First-principles data

Ni-Cu-Al compound NiCuAl₂ (space group Cm, monoclinic) by optB86b-vdW => density of states within about 0.4 eV of the Fermi level 0.261 states/eV per atom
α-elemental tin (space group Fd3̄m, cubic), neutral lithium interstitial defect (Liᵢ), 32 atoms/cell by GGA-PBE => density of states within about 0.4 eV of the Fermi level 0.137 states/eV per atom
famatinite (Cu₃SbS₄), arsenic substitutional on antimony (As_{Sb}), on 1 of 4 sublattice sites by GGA-PBEsol => density of states within about 0.4 eV of the Fermi level 0.309 states/eV per atom
fcc cobalt metal, neutral lattice vacancy (Va_{Co}), 27 atoms/cell by GGA-PBEsol => density of states within about 0.4 eV of the Fermi level 1.149 states/eV per atom, spin polarisation near the Fermi level -63.55 %, net spin moment of the cell 42.77 μB, largest spin moment on one atom 1.690 μB
Mo3Fe3Al2C2 (space group P-4m2), Cr substituting for Mo (site 2 of 2), 8.33% Cr by GGA-PBE => density of states within about 0.4 eV of the Fermi level 0.846 states/eV per atom, spin polarisation near the Fermi level -22.45 %, net spin moment of the cell 20.52 μB, largest spin moment on one atom 1.706 μB
Pt-Cu-Al compound PtCuAl₄ (space group I422, tetragonal) by GGA-PBE => density of states within about 0.4 eV of the Fermi level 0.373 states/eV per atom
Pd3Cu (space group I4/mmm), neutral Pd-on-Cu antisite, 32-atom cell by DFT-LDA (remark: doubtful) => density of states within about 0.4 eV of the Fermi level 1.102 states/eV per atom
PtIrSi2 (space group Pmn21), (100) surface, 3.5 Å film by GGA-PBEsol => density of states within about 0.4 eV of the Fermi level 0.602 states/eV per atom
Pt₂SSe₃ (space group P3m1, trigonal), chlorine substitutional on selenium (Cl_{Se}) (site 1 of 6), on 1 of 18 sublattice sites by optB88-vdW => density of states within about 0.4 eV of the Fermi level 0.264 states/eV per atom
Ge₃Si₃C₂ (space group P3m1, trigonal), aluminum substitutional on germanium (Al_{Ge}) (next to 1 Ge and 3 Si), on 1 of 12 sublattice sites by vdW-DF-cx => density of states within about 0.4 eV of the Fermi level 0.155 states/eV per atom
Zr₃CN₂ (space group P3̄m1, trigonal), neutral hydrogen interstitial defect (Hᵢ), 24 atoms/cell by GGA-PBEsol => density of states within about 0.4 eV of the Fermi level 0.281 states/eV per atom
NbMnP (space group Pnma) by GGA-PBEsol => density of states within about 0.4 eV of the Fermi level 0.830 states/eV per atom, spin polarisation near the Fermi level -35.40 %, largest spin moment on one atom 0.927 μB; vs observed: ordered moment = 1.2 μB (orthorhombic Pnma, for Mn, earlier magnetic structure determination)
PdIn (space group Pm-3m), Fe substituting for In, 1 in 16 by r2SCAN meta-GGA => density of states within about 0.4 eV of the Fermi level 0.373 states/eV per atom, spin polarisation near the Fermi level -15.86 %, net spin moment of the cell 3.403 μB, largest spin moment on one atom 3.372 μB
dihafnium sulfide (Hf₂S) (space group P6₃/mmc, hexagonal), neutral vacant hafnium site (Va_{Hf}), 24 atoms/cell by GGA-PBEsol => density of states within about 0.4 eV of the Fermi level 0.521 states/eV per atom
InGa₂PSb₂ (space group P3m1, trigonal), neutral vacant gallium site (Va_{Ga}) (next to 3 P and 1 Sb), 24 atoms/cell by GGA-PBE => density of states within about 0.4 eV of the Fermi level 0.248 states/eV per atom
Zr₃NbC₄ (zirconium niobium carbide) (space group R3̄m, rhombohedral), nitrogen substitutional on carbon (N_{C}) (next to 6 Zr), on 1 of 16 sublattice sites by GGA-PBEsol => density of states within about 0.4 eV of the Fermi level 0.246 states/eV per atom
ZrTiSi₂ (zirconium titanium silicide) (space group Pmc2₁, orthorhombic), niobium substitutional on zirconium (Nb_{Zr}) (site 2 of 2), 12.5% Nb substitution by GGA-PBEsol => density of states within about 0.4 eV of the Fermi level 0.380 states/eV per atom
nickel disilicide (NiSi₂) (space group Fm3̄m, cubic) by GGA-PBEsol => density of states within about 0.4 eV of the Fermi level 0.292 states/eV per atom
Ta₅B₆ (tantalum boride) (space group Cmmm, orthorhombic), nitrogen substitutional on boron (N_{B}) (site 3 of 3), 16.7% N substitution by DFT-LDA => density of states within about 0.4 eV of the Fermi level 0.272 states/eV per atom
TaWO₄ (tantalum tungsten oxide) (space group Cmmm, orthorhombic) by r2SCAN meta-GGA => density of states within about 0.4 eV of the Fermi level 0.414 states/eV per atom
Pt5CdAs (space group P4/mmm) by LDA (VWN) (remark: doubtful) => density of states within about 0.4 eV of the Fermi level 0.432 states/eV per atom
Li₂Ga₂AlGe (lithium gallium aluminum germanide) (space group P1, triclinic) by SCAN => density of states within about 0.4 eV of the Fermi level 0.246 states/eV per atom
rock-salt gadolinium monosulfide by GGA-PBEsol (remark: not the ground state) => density of states within about 0.4 eV of the Fermi level 0.881 states/eV per atom, spin polarisation near the Fermi level -58.98 %, largest spin moment on one atom 6.744 μB
Pt-Fe compound Pt₃Fe (space group P4/mmm, tetragonal), gold substitutional on platinum (Au_{Pt}) (site 1 of 2), on 1 of 24 sublattice sites by GGA-PBE => density of states within about 0.4 eV of the Fermi level 0.952 states/eV per atom, net spin moment of the cell 0.000 μB, largest spin moment on one atom 3.348 μB